First-principles data

Calculations on Ge3As4 (space group Pnma) (temperature: 300) with DFT-r2SCAN yield a lattice thermal conductivity κL in the c direction at 300 K from the phonon BTE with the r2SCAN functional of 26.14 W/mK.
Measurements on HfSiO4 (I41/amd) find a thermal conductivity of 13.3 W/(m K) (polycrystal, 97.6% dense, 303 K, laser flash and hot disk). With Boltzmann equation in r2SCAN, we obtain for HfSiO4 (space group I41/amd) (temperature: 300) an average lattice thermal conductivity at 300 K from the Boltzmann transport equation with r2SCAN of 20.29 W/mK, a minimum principal component of κph(300 K) from the BTE at the r²SCAN level of 19.33 W/mK, a ratio of maximum to minimum directional lattice thermal conductivity at 300 K from the Boltzmann transport equation with the r2SCAN functional of 1.15, a mean relative phonon linewidth at 300 K (BTE, r2SCAN) of 1.00 % and a wave-like tunneling fraction of the lattice thermal conductivity at 300 K from the Boltzmann transport equation with r2SCAN of 1.60 %.
With DFT-r2SCAN, we obtain for CaLaO₂(O₂) (space group Cm, #8) an atomic volume of 15.4 A^3/atom.
Calculations on Mg₂AsI₆Br (space group C2/m, #12) with DFT-HSE06 yield a calculated Eg^dir of 3.22 eV, a calculated band gap with SOC of 3.04 eV, a mass per unit volume of 4.05 g/cm³ and an E_compound − E_competing phases of 27 meV per atom.
Calculations on ThHfGe₂C₁₂ (space group P3m1, #156) with DFT-PBEsol yield a K0 of 18 GPa.
Calculations on α-magnesium dihydride with r2SCAN with the gap of HSE06, with independent particles yield a highest principal refractive index n_max (450 nm) of 1.94.
Experiment gives Ag2PSe3 (P212121) a volume of 22.54 Å³/atom (diffraction). Calculations on silver hexaselenohypodiphosphate (Ag₂PSe₃) (space group C2/m, #12) with DFT-r2SCAN yield an atomic volume of 24.4 A^3/atom.
Calculations on Mg₃Ta₃Au₄ (space group P4/mmm, #123) (spin-orbit: if heavy) with the Boltzmann equation for a metal (on r2SCAN's electron-phonon coupling, with PBEsol's spin-orbit correction) yield a resistivity due to phonon scattering at 300 K, calculated with the r2SCAN functional and any correction for spin-orbit interaction of 26.62 uOhm cm, a smallest principal value of the phonon-limited resistivity tensor at 300 K of 19.84 uOhm cm, an electrical resistivity anisotropy ratio (max/min) of 4.23, an electron MFP at 300 K (r²SCAN, incl. SOC correction if any) of 6.0 nm, a r2SCAN Drude scattering time τ of electrons at 300 K, including any SOC correction of 7.9 fs and a r2SCAN resistivity of a square wire of width 8 nm at 300 K, including any spin-orbit correction of 29.2 uOhm cm.
With r2SCAN+rVV10, we obtain for beryllium telluride (BeTe) (space group Pnnm, #58) a magnetic moment per atom of 0.00 μB/atom.
With r2SCAN+rVV10, we obtain for Na₃MgBiSe (space group Cc, #9) an elastic shear modulus of 16 GPa and a Young's modulus of 40 GPa.
Calculations on PdCd (space group P6₃/mmc, #194) with DFT-r2SCAN yield an elastic shear modulus of 28.3 GPa and a Young's modulus of 78.3 GPa.
With DFT-PBEsol, we obtain for Ti₄TaB₄N₃ (space group P3̄m1, #164) an atomic volume of 9.0 A^3/atom.
Calculations on Nb₆SnTe (space group Pm3̄, #200) (spin-orbit: if heavy) with Eliashberg theory (on r2SCAN's linear response, with PBEsol's spin-orbit correction) yield a superconducting transition temperature from isotropic Eliashberg theory of 0.0 K, a r2SCAN superconducting critical temperature from the anisotropic Eliashberg equations with any spin–orbit coupling (SOC) correction applied of 0.0 K, a λ of 0.34, an Allen-Dynes logarithmic average frequency ωln (r2SCAN, any SOC correction included) of 19.4 meV, a Sommerfeld coefficient γ (r2SCAN, SOC-corrected where applicable) of 7.59 mJ/(mol K²) and a λep⟨(ħω)²⟩ in r²SCAN, including any correction for spin–orbit coupling of 154 meV².
Calculations on GeSiB₂As₄O₁₃ (space group P2₁, #4) with DFT-HSE06 yield a formation energy from the elements of -1.79 eV/atom.
With DFT-r2SCAN, we obtain for YCu₂ScO₄ (space group R3̄m, #166) a magnetic moment per atom of 0.00 μB/atom.
Calculations on GeSi₂ (space group R3̄, #148) (temperature: 600, bands: hse06, doping: 21) with Boltzmann transport with scattering in proportion to the density of states (r2SCAN's bands fitted to HSE06's, with spin-orbit coupling) yield a thermoelectric power for 10²¹ electrons/cm³ at 600 K assuming a relaxation time inversely proportional to the density of states of -57 uV/K and a thermopower at 600 K for hole doping of 10²¹ cm⁻³ in the DOS scattering model of 16 uV/K.
With r2SCANh, we obtain for La₂Bi₂Ti₃O₁₂ (space group Aea2, #41) a calculated Eg^dir of 3.44 eV, a calculated band gap with SOC of 3.39 eV, a mass per unit volume of 7.05 g/cm³ and an E_compound − E_competing phases of -11 meV per atom.
Calculations on K₂ZnSn (space group Cmcm, #63) with DFT-HSE06 yield a calculated bandgap energy of 0.57 eV.
With r2SCAN+rVV10, we obtain for beryllium silicon nitride (BeSiN₂) (space group P4̄2c, #112) a K0 of 245 GPa.
Calculations on Zn₃CoS₄ (space group I4̄2m, #121) (temperature: 300) with Boltzmann equation in r2SCAN (remark: without scattering by spins) yield an average lattice thermal conductivity at 300 K from the Boltzmann transport equation with r2SCAN of 35.82 W/mK, a κ_lat along the lowest-conductivity axis (T = 300 K, r²SCAN) of 35.0 W/mK and a ratio of maximum to minimum directional lattice thermal conductivity at 300 K from the Boltzmann transport equation with the r2SCAN functional of 1.04.
With HSE06 with spin-orbit coupling where it matters, averaged at 300 K, over all directions, we obtain for BeAlB (space group F4̄3m, #216) an average effective mass of holes with the HSE06 hybrid functional of 0.31 mₑ.
Calculations on NiPtPb₂ (space group P3̄m1, #164) with DFT-r2SCAN yield a K0 of 105 GPa.
Calculations on SrBi₄Ta₂O₁₁Te (space group Pmc2₁, #26) (gap: HSE06, wavelength: 248, period: 100, width: 30, height: 150) with r2SCAN with the gap of HSE06, with independent particles yield a refractive index n of the film at 248 nm of 2.76 and a thin-film extinction coefficient (k) at λ = 248 nm of 1.59.
Calculations on La₄InS₃ (space group Pm3̄m, #221) (compare: mixture) with DFT (LDA) yield a DFT-LDA atomic volume of 26.23 A^3/atom and an E_f (LDA) of -1.727 eV/atom.
Calculations on LaVO4 (space group I41/a) (temperature: 600) with Boltzmann equation in PET-MAD, on a structure that the potential relaxed and DFT didn't yield a coherence fraction κC/κL at 600 K (MLIP, BTE) of 18.65 %, a 4ph share of the total scattering rate of heat-carrying phonons at 600 K (phonon BTE with an ML potential) of 10.0 %, a mean free path above which phonons carry half of the heat at 600 K (Boltzmann transport, machine-learned potential) of 8.5 nm, an aa component of the lattice thermal conductivity tensor at 600 K (phonon Boltzmann equation, ML interatomic potential) of 2.89 W/mK, a phononic thermal conductivity κph parallel to the crystallographic b axis at 600 K from the BTE with a machine learning potential (MLP) of 2.89 W/mK and a c-axis lattice thermal conductivity at 600 K from the Boltzmann transport equation with a machine-learned potential of 2.08 W/mK.
Calculations on Sr₂BiCoTi₂O₉ (space group P3c1, #158) with r2SCAN+rVV10 yield a magnetic moment per atom of 0.00 μB/atom.
With DFT-r2SCAN, we obtain for ZrBeB (space group P6₃/mmc, #194) an elastic shear modulus of 159 GPa and a Young's modulus of 367 GPa.
With DFT-r2SCAN, we obtain for BaRh₂Sb₂ (space group I4/mmm, #139) an atomic volume of 25.0 A^3/atom.
Calculations on Tm₂W₃O₁₂ (space group Pba2, #32) with r2SCANh yield an atomic volume of 16.1 A^3/atom.
Calculations on Ag₆Ge₄Si₆P₁₂S (space group I4̄3m, #217) (temperature: 900, bands: hse06, carriers: holes, doping: 19) with strained cells' stresses (r2SCAN) yield a longitudinal elastic modulus (AMSET input) of 109 GPa.
Calculations on hafnium diphosphate (HfP₂O₇) (space group P2₁/c, #14) with DFT-r2SCAN yield a K0 of 34 GPa.
Calculations on Bi₄O₄I₃Cl (space group Amm2, #38) with r2SCAN+rVV10 yield a lattice thermal conductivity along the most conductive direction at 300 K (dispersion-corrected r2SCAN) of 2.9 W/mK.